First-principles data

DFT (PBEsol) run on Pb2SSe in R-3m finished: stiffness matrix element C33 = 81.17 GPa, stiffness matrix element C44 = 49.23 GPa, Poisson's ratio (Voigt–Reuss–Hill average) = 0.266, isotropic aggregate VP = 3.495 km/s, isotropic aggregate VS = 1.973 km/s, θD from elastic constants = 217.7 K
r²SCAN+D3(BJ) run on trigonal In3Ga5Se6S2 in #156, (0001)-plane biaxial strain: +1% finished: effective mass of electrons = 0.15 mₑ
GLLB-SC run on wurtzite GaP, (10-10) biaxial strain, ε∥ = +1.6%, ε⊥ = 0 finished: effective mass of electrons = 0.19 mₑ [experiment: unstrained GaP (zincblende, F-43m): electron mass 0.35 m_e (X minimum)]
DFT (r2SCAN) run on tetragonal ScZn2Ge in #123 finished: average DOS within approximately ±0.2 eV of the Fermi level = 0.258 states/eV per atom, average Fermi velocity = 9.111 10⁵ m/s
SCAN run on GeSn6C in Pm finished: average DOS within approximately ±0.2 eV of the Fermi level = 0.229 states/eV per atom
DFT (PBE) run on tetragonal Ca2BiTaO6 in #87 finished: volume per atom = 14 A^3/atom
DFT (PBE) run on WTe2, sheet, -0.75% biaxial strain in its plane finished: average DOS within approximately ±0.2 eV of the Fermi level = 0.157 states/eV per atom, strain-induced change in total energy = 1.754 meV per atom, mean in-plane 2D stress (positive = tensile) = -1.000 N/m
r²SCAN+rVV10 run on triclinic WMoTeSe3 in #1, +1% [001] uniaxial strain finished: calculated lowest direct bandgap = 1.199 eV
HSE06@PBE run on monoclinic SiC in #8 finished: calculated lowest direct bandgap = 3.472 eV [experiment: SiC (3C, F-43m): smallest direct gap 6.0 eV (298 K)]
GFN1-xTB (tight binding) run on monoclinic Ti3SiSe8 in #12 finished: average DOS within approximately ±0.4 eV of the Fermi level = 1.155 states/eV per atom
rVV10 run on t-HfO2, (001)-plane biaxial strain: +1.5% finished: strain-induced change in total energy = 8.413 meV per atom, mean in-plane stress (negative in compression) = 7.987 GPa
DFT (PBEsol) run on cubic MgZnAl4O8 in #216, (111)-plane biaxial strain: -0.75% finished: volume per atom = 9 A^3/atom
DFT (PBE) run on cubic InRu in #221 finished: average DOS within approximately ±0.2 eV of the Fermi level = 1.099 states/eV per atom, average Fermi velocity = 3.804 10⁵ m/s
HSEsol run on hexagonal Lu2InGaO6 in #187 finished: calculated lowest direct bandgap = 4.061 eV
SevenNet-0 (machine-learned potential) run on monoclinic In2GaP3 in #9 finished: E_f = -0.3 eV/atom
PBE+D3 run on As2O3, sheet finished: VBM depth below vacuum = 6.0 eV
DFT (PBE) run on alpha-Si3N4 in P31c finished: effective mass of electrons = 0.71 mₑ [experiment: Si3N4 (amorphous): electron mass 0.5 m_e (film, approximate value)]
HSE06@PBE run on tetragonal HfSi5N8 in #82 finished: calculated lowest direct bandgap = 4.851 eV
DFT (r2SCAN) run on SnGeSi6 in Pm (remark: doubtful: it includes the strain energy of another functional's geometry) finished: E_f = 0.1 eV/atom
DFT (r2SCAN) run on tetragonal LuOs2Si2 in #139, (100)-plane biaxial strain: +1.5% finished: c = 9.611 Å, mass per unit volume = 12.22 g/cc, mean nearest-neighbour (NN) spacing = 2.528 Å, shortest Si nearest-neighbour distance = 2.375 Å, longest Si–X distance (X = first-shell neighbor) = 2.459 Å, out-of-plane strain ε⊥ for the (100) orientation = -1.245 % [experiment: unstrained LuOs2Si2 (I4/mmm): a = 4.12, c = 9.573 Å]
DFT (r2SCAN) run on rhombohedral Sc2InGa2N5 in #160 finished: a = 3.153 Å, c = 37.92 Å, mass per unit volume = 6.319 g/cc, mean nearest-neighbour (NN) spacing = 2.197 Å
DFT (PBEsol) run on rhombohedral AgHF2 in #166 (remark: doubtful) finished: directionally averaged hole effective mass (harmonic mean) = 5.042 mₑ
DFT (PBE) run on W3O in P-31c finished: average DOS within approximately ±0.4 eV of the Fermi level = 0.695 states/eV per atom
MACE-MPA-0+D3(BJ) (machine-learned potential) run on monoclinic Sr2BiTaO6 in #14 finished: E_f = -2.7 eV/atom
PET-OMAD-S (machine-learned potential) run on WPBi in Pmn21 finished: G_VRH = 50.74 GPa, aggregate Young's modulus Y (VRH) = 132.8 GPa
rev-vdW-DF2 run on trigonal ordered ZrS1.5Se0.5 in #156 finished: volume per atom = 23 A^3/atom
DFT (PBEsol) run on cubic K3Bi, +2% [110] uniaxial strain finished: strain-induced change in total energy = 0.719 meV per atom, uniaxial stress (tension positive) = 0.308 GPa
DFT (PBEsol) run on tetragonal K2TaNbO6 in #123, (001)-plane biaxial strain: +1% finished: a = 4.028 Å, c = 7.949 Å, mass per unit volume = 5.770 g/cc, mean nearest-neighbour (NN) spacing = 2.164 Å, shortest Nb nearest-neighbour distance = 1.985 Å, longest Nb–X distance (X = first-shell neighbor) = 2.014 Å
DFT (PBEsol) run on rhombohedral Hg2Zn3S4Se in #160 finished: a = 3.940 Å, c = 49.55 Å, mass per unit volume = 6.017 g/cc, mean nearest-neighbour (NN) spacing = 2.394 Å
DFT (PBEsol) run on 3C-BaRuO3, shear strain of +0.75% between the [110] and [001] directions finished: mean nearest-neighbour (NN) spacing = 2.154 Å, shortest Ru nearest-neighbour distance = 1.990 Å, longest Ru–X distance (X = first-shell neighbor) = 1.990 Å
DFT (PBE) run on trigonal CdZn3S2Se2 in #156, -2.4% [1-100] uniaxial strain finished: volume per atom = 23 A^3/atom
MACE-MPA-0 (machine-learned potential) run on cubic CsMoIn2F6 in #225 (remark: without LO-TO splitting) finished: highest phonon wavenumber at q = 0 (without LO–TO splitting) = 475 cm⁻¹